Simulation summary

- CV2 in P-3m1, +2.4% axial strain in the [11-20] direction: GFN1-xTB (tight binding) (remark: without LO-TO splitting) top optical phonon 432 cm⁻¹
- rhombohedral Sb, biaxial ε∥ = +1%, (11-20) plane: LDA (remark: without LO-TO splitting) top optical phonon 150 cm⁻¹ [experiment: unstrained Sb (R-3m): highest zone-centre phonon = 155.8 cm⁻¹ (single crystal, 7 K, femtosecond pump-probe reflectivity)]